Calculated properties

## Y6Rh5Cu (Cmmm)
PET-OMAD-S (machine-learned potential) results
shear modulus (Hill average): 32.55 GPa
Young's modulus (Hill average): 88.40 GPa
Poisson's ratio (Hill average): 0.358
longitudinal speed of sound in a polycrystal: 4.311 km/s
transverse speed of sound in a polycrystal: 2.029 km/s
elastic Debye temperature: 252.8 K

## orthorhombic Ag2CuAl4 (Imm2, No. 44)
PET-OMat-S (machine-learned potential) results
shear modulus (Hill average): 22.81 GPa
Young's modulus (Hill average): 63.13 GPa
Poisson's ratio (Hill average): 0.384
longitudinal speed of sound in a polycrystal: 4.581 km/s
transverse speed of sound in a polycrystal: 1.988 km/s
elastic Debye temperature: 265.8 K

## rhombohedral MgSc2MnO6 (R-3, No. 148)
CHGNet 0.3.0 (machine-learned potential) results
shear modulus (Hill average): 58.23 GPa
Young's modulus (Hill average): 149.9 GPa
elastic constant C11: 243.2 GPa
elastic constant C12: 111.7 GPa
elastic constant C13: 58.68 GPa
elastic constant C33: 156.1 GPa

## InGa4P2As3 (I-4m2)
PET-OMat-S (machine-learned potential) results
shear modulus (Hill average): 37.03 GPa
Young's modulus (Hill average): 92.68 GPa
elastic constant C11: 118.9 GPa
elastic constant C12: 22.57 GPa
elastic constant C13: 44.93 GPa
elastic constant C33: 96.96 GPa

## tetragonal Ir3Cu (P4/mmm, No. 123)
SevenNet-0 (machine-learned potential) results
shear modulus (Hill average): 54.61 GPa
Young's modulus (Hill average): 153.9 GPa
elastic constant C11: 447.1 GPa
elastic constant C12: 248.9 GPa
elastic constant C13: 242.0 GPa
elastic constant C33: 287.1 GPa

## ZrTi2TaGe2 (P4mm)
PET-MAD-S 1.6 (machine-learned potential) results
shear modulus (Hill average): 37.44 GPa
Young's modulus (Hill average): 102.5 GPa
elastic constant C11: 149.5 GPa
elastic constant C12: 140.7 GPa
elastic constant C13: 88.46 GPa
elastic constant C33: 250.9 GPa

## monoclinic YScAlInN4 (Cm, No. 8)
SevenNet-0 (machine-learned potential) results
shear modulus (Hill average): 90.05 GPa
Young's modulus (Hill average): 232.2 GPa
highest zone-centre vibration of the computed cell: 627.6 cm⁻¹
energy of mixing from YSc2InN4 and YAl2InN4 in the C2/m structure: 17.65 meV/atom
Poisson's ratio (Hill average): 0.290
longitudinal speed of sound in a polycrystal: 7.279 km/s

## monoclinic NiAg2CuIr3 (Cm, No. 8)
MACE-MPA-0 (machine-learned potential) results
shear modulus (Hill average): 63.45 GPa
Young's modulus (Hill average): 171.8 GPa
highest zone-centre vibration of the computed cell: 208.5 cm⁻¹
energy of mixing from NiAg2Cu4 and NiAg2Ir4 in the Cm structure: 35.86 meV/atom
Poisson's ratio (Hill average): 0.354
longitudinal speed of sound in a polycrystal: 4.314 km/s

## LiLuTe2 (R-3m)
PET-OMAD-S (machine-learned potential) results
shear modulus (Hill average): 18.06 GPa
Young's modulus (Hill average): 45.95 GPa
elastic constant C11: 55.41 GPa
elastic constant C12: 21.00 GPa
elastic constant C13: 22.71 GPa
elastic constant C33: 58.80 GPa

## monoclinic Mg2Pd5Au5 (C2/m, No. 12)
EAM (force field) results
shear modulus (Hill average): 29.41 GPa
Young's modulus (Hill average): 82.59 GPa
Poisson's ratio (Hill average): 0.404
longitudinal speed of sound in a polycrystal: 3.735 km/s
transverse speed of sound in a polycrystal: 1.497 km/s
elastic Debye temperature: 198.3 K

## Ga2Se2S3 (Cm)
PET-MAD-S 1.6 (machine-learned potential) results
shear modulus (Hill average): 22.76 GPa
Young's modulus (Hill average): 52.02 GPa
highest zone-centre vibration of the computed cell: 386.6 cm⁻¹
Poisson's ratio (Hill average): 0.143
longitudinal speed of sound in a polycrystal: 3.683 km/s
transverse speed of sound in a polycrystal: 2.378 km/s

## SrLaIr2Ge4 (Amm2)
PET-OMAD-S (machine-learned potential) results
shear modulus (Hill average): 27.78 GPa
Young's modulus (Hill average): 75.90 GPa
Poisson's ratio (Hill average): 0.366
longitudinal speed of sound in a polycrystal: 3.812 km/s
transverse speed of sound in a polycrystal: 1.752 km/s
elastic Debye temperature: 214.1 K

## trigonal Mg2Zn4SSe5 (P3m1, No. 156)
DFT (PBEsol) results
shear modulus (Hill average): 21.57 GPa
Young's modulus (Hill average): 57.72 GPa
elastic constant C11: 90.84 GPa
elastic constant C12: 45.46 GPa

## monoclinic Ag2BiO3 (Pc, No. 7)
SevenNet-0 (machine-learned potential) results
shear modulus (Hill average): 18.39 GPa
Young's modulus (Hill average): 51.73 GPa
Poisson's ratio (Hill average): 0.406
longitudinal speed of sound in a polycrystal: 3.773 km/s
transverse speed of sound in a polycrystal: 1.497 km/s
elastic Debye temperature: 200.7 K

## rhombohedral Cs3K2AgSb2 (R-3m, No. 166)
SevenNet-l3i5 (machine-learned potential) results
shear modulus (Hill average): 5.42 GPa
Young's modulus (Hill average): 13.67 GPa
elastic constant C11: 21.90 GPa
elastic constant C12: 7.42 GPa
elastic constant C13: 3.53 GPa
elastic constant C33: 15.61 GPa

## Sr8TeSe5 (C2/m)
PET-OMAD-S (machine-learned potential) results
shear modulus (Hill average): 19.32 GPa
Young's modulus (Hill average): 47.89 GPa
highest zone-centre vibration of the computed cell: 168.2 cm⁻¹
energy of mixing from Sr4Te3 and Sr4Se3 in the R-3m structure: 8.792 meV/atom
Poisson's ratio (Hill average): 0.240
longitudinal speed of sound in a polycrystal: 3.665 km/s

## trigonal SrMgAg2Ga2 (P-3m1, No. 164)
PET-OMat-S (machine-learned potential) results
shear modulus (Hill average): 24.08 GPa
Young's modulus (Hill average): 61.62 GPa
elastic constant C11: 97.44 GPa
elastic constant C12: 39.44 GPa
elastic constant C13: 23.60 GPa
elastic constant C33: 64.84 GPa

## Fe3Co6Ni4Pd2 (Cm)
EAM (force field) results
shear modulus (Hill average): 52.74 GPa
Young's modulus (Hill average): 142.4 GPa
highest zone-centre vibration of the computed cell: 280.0 cm⁻¹
Poisson's ratio (Hill average): 0.349
longitudinal speed of sound in a polycrystal: 4.997 km/s
transverse speed of sound in a polycrystal: 2.403 km/s

## ScPO3 (R3m)
SOGGA11 results
shear modulus (Hill average): 17.72 GPa
Young's modulus (Hill average): 49.06 GPa
elastic constant C11: 146.9 GPa
elastic constant C12: 81.20 GPa
elastic constant C13: 47.25 GPa
elastic constant C33: 66.79 GPa

## monoclinic Mn6Fe3Co2Ni (Cm, No. 8)
MEAM (force field) results
shear modulus (Hill average): 49.48 GPa
Young's modulus (Hill average): 134.9 GPa
highest zone-centre vibration of the computed cell: 260.6 cm⁻¹
energy of mixing from Mn2FeNi and Mn2FeCo in the Cm structure: 0.001 meV/atom
Poisson's ratio (Hill average): 0.363
longitudinal speed of sound in a polycrystal: 5.394 km/s

## monoclinic Mg2GeSi2O8 (C2/m, No. 12)
SevenNet-l3i5 (machine-learned potential) results
shear modulus (Hill average): 69.83 GPa
Young's modulus (Hill average): 172.1 GPa
highest zone-centre vibration of the computed cell: 1005 cm⁻¹
Poisson's ratio (Hill average): 0.232
longitudinal speed of sound in a polycrystal: 7.457 km/s
transverse speed of sound in a polycrystal: 4.403 km/s

## tetragonal ZrPd2Cu (I4/mmm, No. 139)
PET-MAD-S 1.6 (machine-learned potential) results
shear modulus (Hill average): 56.91 GPa
Young's modulus (Hill average): 151.5 GPa
elastic constant C11: 192.4 GPa
elastic constant C12: 144.9 GPa
elastic constant C13: 110.5 GPa
elastic constant C33: 228.7 GPa

## monoclinic Y2Sc3GaN6 (C2/m, No. 12)
N12 results
shear modulus (Hill average): 124.6 GPa
Young's modulus (Hill average): 306.2 GPa
Poisson's ratio (Hill average): 0.229

## triclinic V2WSiGe5 (P1, No. 1)
MACE-MPA-0 (machine-learned potential) results
shear modulus (Hill average): 118.5 GPa
Young's modulus (Hill average): 289.7 GPa
highest zone-centre vibration of the computed cell: 332.5 cm⁻¹
energy of mixing from V2WSi6 and V2WGe6 in the C222 structure: 15.54 meV/atom
Poisson's ratio (Hill average): 0.222
longitudinal speed of sound in a polycrystal: 6.205 km/s

## tetragonal Cs2MgCl4 (I4/mmm, No. 139)
HSE06 hybrid DFT results
shear modulus (Hill average): 8.99 GPa
Young's modulus (Hill average): 23.21 GPa
elastic constant C11: 34.90 GPa
elastic constant C12: 11.25 GPa
elastic constant C13: 10.36 GPa
elastic constant C33: 32.74 GPa

## monoclinic CsCrTe2 (C2/m, No. 12)
MACE-MPA-0 (machine-learned potential) results
shear modulus (Hill average): 20.22 GPa
Young's modulus (Hill average): 50.71 GPa
Poisson's ratio (Hill average): 0.254
longitudinal speed of sound in a polycrystal: 3.360 km/s
transverse speed of sound in a polycrystal: 1.929 km/s
elastic Debye temperature: 197.6 K

## tetragonal Ti2Pd3Ag (P4/mmm, No. 123)
EAM (force field) results
shear modulus (Hill average): 33.58 GPa
Young's modulus (Hill average): 92.58 GPa
elastic constant C11: 183.3 GPa
elastic constant C12: 78.24 GPa
elastic constant C13: 117.4 GPa
elastic constant C33: 150.6 GPa

## WMo3S3Te5 (Pm)
rVV10 results
shear modulus (Hill average): 25.97 GPa
Young's modulus (Hill average): 64.71 GPa
Poisson's ratio (Hill average): 0.246

## orthorhombic Sc2Se2Te (Immm, No. 71)
MACE-MPA-0 (machine-learned potential) results
shear modulus (Hill average): 27.83 GPa
Young's modulus (Hill average): 66.29 GPa
Poisson's ratio (Hill average): 0.191
longitudinal speed of sound in a polycrystal: 3.991 km/s
transverse speed of sound in a polycrystal: 2.467 km/s
elastic Debye temperature: 269.1 K

## cubic TaNb5 (F-43m, No. 216)
MACE-MPA-0 (machine-learned potential) results
shear modulus (Hill average): 40.56 GPa
Young's modulus (Hill average): 113.2 GPa
highest zone-centre vibration of the computed cell: 254.4 cm⁻¹
energy of mixing from Nb and Ta in the Fd-3m structure: -8.395 meV/atom
Poisson's ratio (Hill average): 0.396
longitudinal speed of sound in a polycrystal: 4.981 km/s

## triclinic MgTiO3 (P-1, No. 2)
rigid-ion Morse (force field) results
shear modulus (Hill average): 29.69 GPa
Young's modulus (Hill average): 78.43 GPa
Poisson's ratio (Hill average): 0.321
longitudinal speed of sound in a polycrystal: 6.383 km/s
transverse speed of sound in a polycrystal: 3.277 km/s
elastic Debye temperature: 448.8 K
lab value: MgTiO3 (R-3): Debye temperature 687 K (from elastic constants, from the density and sound velocities measured by Liebermann); MgTiO3 (ilmenite structure, R-3): longitudinal speed of sound 8.38 km/s (polycrystal), transverse speed of sound 4.49 km/s (polycrystal)

## BaPdAlSi2 (I-4m2)
PET-OMAD-S (machine-learned potential) results
shear modulus (Hill average): 41.02 GPa
Young's modulus (Hill average): 105.1 GPa
elastic constant C11: 136.2 GPa
elastic constant C12: 41.43 GPa
elastic constant C13: 62.37 GPa
elastic constant C33: 113.8 GPa